{"formula": "Co(VO)2(PO4)2", "sg": "P21/c", "xc": "r2SCAN+U", "remark": "without LO-TO splitting", "highest zone-center phonon [cm-1]": 1164}
{"formula": "CdBeSe2", "sg": "I-42d", "xc": "DFT (r2SCAN)", "remark": "without LO-TO splitting", "highest zone-center phonon [cm-1]": 488}
{"formula": "BaTeF6", "sg": "C2/m", "xc": "DFT (r2SCAN)", "remark": "has imaginary modes; without LO-TO splitting", "highest zone-center phonon [cm-1]": 548}
{"formula": "Ga2VO4", "sg": "Imma", "xc": "r2SCAN+U", "remark": "without LO-TO splitting", "highest zone-center phonon [cm-1]": 687}
{"formula": "NiCrO4·H2O", "sg": "C2/c", "xc": "r2SCAN+U", "remark": "without LO-TO splitting", "highest zone-center phonon [cm-1]": 3266}
{"formula": "Ru2HfSi", "sg": "Fm-3m", "xc": "DFT (r2SCAN)", "remark": "without LO-TO splitting", "highest zone-center phonon [cm-1]": 249}
{"formula": "Na2ZnS2", "sg": "Ibam", "xc": "DFT (r2SCAN)", "remark": "without LO-TO splitting", "highest zone-center phonon [cm-1]": 320}
{"formula": "orthorhombic CaHfO3", "sg": "Pnma", "xc": "DFT (r2SCAN)", "remark": "without LO-TO splitting", "highest zone-center phonon [cm-1]": 794}
{"formula": "HfH2S", "sg": "R3m", "xc": "DFT (r2SCAN)", "remark": "without LO-TO splitting", "highest zone-center phonon [cm-1]": 1461}
{"formula": "Sr3(BO3)P", "sg": "P63/mmc", "xc": "DFT (r2SCAN)", "remark": "without LO-TO splitting", "highest zone-center phonon [cm-1]": 1254}
{"formula": "hexagonal Y2O3", "sg": "P-3m1", "xc": "DFT (r2SCAN)", "remark": "without LO-TO splitting", "highest zone-center phonon [cm-1]": 503, "experiment": "Y2O3 (Ia-3): highest zone-centre phonon = 592 cm⁻¹ (powder, Raman)"}
{"formula": "Sr3CaO4", "sg": "Pm-3m", "xc": "DFT (r2SCAN)", "remark": "without LO-TO splitting", "highest zone-center phonon [cm-1]": 348}
{"formula": "BaTa2O6", "sg": "Pmma", "xc": "DFT (r2SCAN)", "remark": "has imaginary modes; without LO-TO splitting", "highest zone-center phonon [cm-1]": 879}
{"formula": "Ca2P2S6", "sg": "P21/c", "xc": "DFT (r2SCAN)", "remark": "without LO-TO splitting", "highest zone-center phonon [cm-1]": 609}
{"formula": "rock-salt HfC", "xc": "DFT (r2SCAN)", "remark": "without LO-TO splitting", "highest zone-center phonon [cm-1]": 421}
{"formula": "MgCdTeSe", "sg": "Cc", "xc": "r2SCAN+rVV10", "remark": "without LO-TO splitting", "highest zone-center phonon [cm-1]": 290}
{"formula": "lithium formate monohydrate (CH3LiO3)", "xc": "r2SCAN+rVV10", "remark": "without LO-TO splitting", "highest zone-center phonon [cm-1]": 3484}
{"formula": "MgZrNi2Sb2", "sg": "I-42d", "xc": "DFT (r2SCAN)", "remark": "without LO-TO splitting", "highest zone-center phonon [cm-1]": 259}
{"formula": "rutile VO2", "sg": "P42/mnm", "xc": "PBEsol+U", "remark": "has imaginary modes; without LO-TO splitting", "highest zone-center phonon [cm-1]": 799, "experiment": "VO2 (low-temperature phase, P21/c): highest zone-centre phonon = 710 cm⁻¹ (infrared-active, E perpendicular to a_m, infrared spectroscopy)"}
{"formula": "Sr2CuO3", "sg": "Immm", "xc": "DFT (r2SCAN)", "remark": "without LO-TO splitting", "highest zone-center phonon [cm-1]": 528}
{"formula": "pyrite-type PbO2", "sg": "Pa-3", "xc": "DFT (r2SCAN)", "remark": "without LO-TO splitting", "highest zone-center phonon [cm-1]": 555, "experiment": "PbO2 (P42/mnm): highest zone-centre phonon = 653 cm⁻¹ (Raman)"}
{"formula": "K2Te2", "sg": "P-62m", "xc": "r2SCAN+rVV10", "remark": "without LO-TO splitting", "highest zone-center phonon [cm-1]": 178}
{"formula": "GaGeS", "sg": "R-3m", "xc": "r2SCAN+rVV10", "remark": "without LO-TO splitting", "highest zone-center phonon [cm-1]": 330}
{"formula": "BaMn2P2", "sg": "I4/mmm", "xc": "DFT (r2SCAN)", "remark": "without LO-TO splitting", "highest zone-center phonon [cm-1]": 310}